First-principles data

formula & space group & system & functional & remark & result & observed \\
\hline
MoSeTe & P3m1, no. 156 & 2D sheet, number of layers: 4 & rVV10 & doubtful & electron affinity χ 5.2 eV & - \\
Pb$_5$SeTe$_4$ & R-3m, no. 166 & - & PBEsol & - & volume 32 Å^3/atom & - \\
AuAg(010) & Pmmn, no. 59 & film thickness 6.1 Å & PBE & doubtful: it includes the strain energy of another functional's geometry & E$_{surf}$ 0.8 J m⁻² & - \\
Pb$_2$SeS & - & 2D sheet & PBE & - & electron affinity χ 3.1 eV & - \\
AgCrSeTe & R3m & (11-20) surface, 5.6 Å film & PBEsol & - & total magnetic moment per atom 0.8 μ_B/atom & - \\
cubic BaZrO$_3$ & Pm-3m, no. 221 & N incorporated on the O sublattice (N$_{O}$), doped with 16.7% nitrogen & PBEsol & doubtful & maximum local spin moment 0.630 μ_B & - \\
GaB$_3$P$_4$ & P-43m, no. 215 & - & PBEsol & - & electron effective mass m* 0.23 m₀ & - \\
Sr$_2$H$_3$I & P-3m1, no. 164 & - & LDA & doubtful: it includes the strain energy of another functional's geometry & ΔH$_f$ -1.1 eV atom⁻¹ & - \\
Ca$_6$N$_2$BiSb & Fm-3m, no. 225 & - & PBE & - & longitudinal acoustic velocity (polycrystalline average) 5.317 km/s; S-wave velocity of the polycrystalline material 3.363 km/s; Debye temperature from elastic constants 384.8 K & - \\
C11b NbSi$_2$ & - & Ga incorporated on the Si sublattice (Ga$_{Si}$), 1 in every 18 substituted & PBEsol & - & mean density of states in a window of roughly ±0.4 eV centred on E$_F$ 0.383 states/eV per atom & - \\
AgCuSn & - & slab cut parallel to the (001) plane, approximately 13 Å thick & r2SCAN & - & WF 4.5 eV & - \\
PdNi & R-3m & (10-11) surface, 4.6 Å film & r2SCAN & doubtful: it includes the strain energy of another functional's geometry & E$_{surf}$ 1.8 J m⁻² & - \\
CoNi$_2$Si$_6$ & I4/mmm, no. 139 & - & PBEsol & - & volume 13 Å^3/atom & - \\
FeB-type ZrSi(100) & - & film thickness 10.4 Å & PBEsol & - & nearest-neighbor distance averaged over all atoms 2.558 Å; film thickness (nucleus to nucleus) 8.833 Å; minimum nearest-neighbour distance 2.426 Å & - \\
AlGaP$_2$ & Cm, no. 8 & - & PET-MAD-S 1.6 (machine-learned potential) & - & ΔH$_f$ -0.6 eV atom⁻¹ & - \\
rock-salt SrO & Fm-3m & (001) surface, 7.8 Å film & PBEsol & - & calculated band gap E$_g$ 2.5 eV & bulk SrO (Fm-3m): band gap = 5.7 eV \\
H2NiO2 & P-3m1 & - & LDA+U & - & maximum local spin moment 1.709 μ_B & ordered moment = 2 μB (beta, brucite type, powder, for Ni, neutron diffraction) \\
TiSn$_3$O$_8$ & Cmmm, no. 65 & neutral Sn vacancy (V$_{Sn}$) (site 1 of 2), 24-atom supercell & PBEsol & - & average outward movement of the atoms coordinating the defect site 0.168 Å; displacement d$_{max}$ of the most displaced host atom 0.537 Å & - \\
KNaTe(001) & Pnma, no. 62 & film thickness 14.1 Å & PBEsol & - & electron affinity χ 1.8 eV & - \\
MoReS$_4$ & Cm, no. 8 & 2D sheet, number of layers: 2 & vdW-DF-cx & - & mean density of states in a window of roughly ±0.2 eV centred on E$_F$ 0.460 states/eV per atom & - \\
TiW2 & Fmmm & (100) surface, 6.3 Å film & PBE & - & E$_{surf}$ 3.1 J m⁻² & - \\
Ga$_5$P$_2$As$_3$ & Cm, no. 8 & neutral P vacancy (V$_{P}$), 30-atom supercell & r2SCAN & - & average outward movement of the atoms coordinating the defect site -0.171 Å; displacement d$_{max}$ of the most displaced host atom 0.584 Å & - \\
Mg5Se2Te3 & C2/m & (100) surface, 4.6 Å film & PBE & - & E$_{surf}$ 0.3 J m⁻² & - \\
W$_2$GeSi$_3$ & P2/m, no. 10 & neutral Si antisite on the Ge site (Si$_{Ge}$), 24-atom supercell & r2SCAN & - & mean density of states in a window of roughly ±0.4 eV centred on E$_F$ 0.120 states/eV per atom & - \\